{"compound": "spinel Na₂WO₄", "method": "r2SCAN0", "electronic permittivity": 2.61}
{"compound": "cubic GdB₆ (gadolinium boride)", "space_group": "Pm-3m, cubic", "method": "r2SCAN+rVV10", "isotropic shear modulus [GPa]": 104, "isotropic Young's modulus [GPa]": 261, "isotropic Poisson's ratio": 0.260, "elastic constant C11 [GPa]": 494, "elastic constant C12 [GPa]": 24.6, "elastic constant C13 [GPa]": 24.6, "expt.": "Young's modulus = 209 GPa (polycrystal, 96.7% dense), C11 = 467 GPa (single crystal, 200 K, ultrasonic), C12 = 51 GPa (single crystal, 200 K, ultrasonic)"}
{"compound": "B1 RbI", "method": "r2SCAN+D4", "static permittivity": 4.7, "expt.": "static permittivity = 4.55 (4.2 K)"}
{"compound": "cubic CaFe₄Sb₁₂ (calcium iron antimonide)", "space_group": "Im-3, cubic", "method": "PBE+D3", "spin moment of Fe [μB]": 0.56}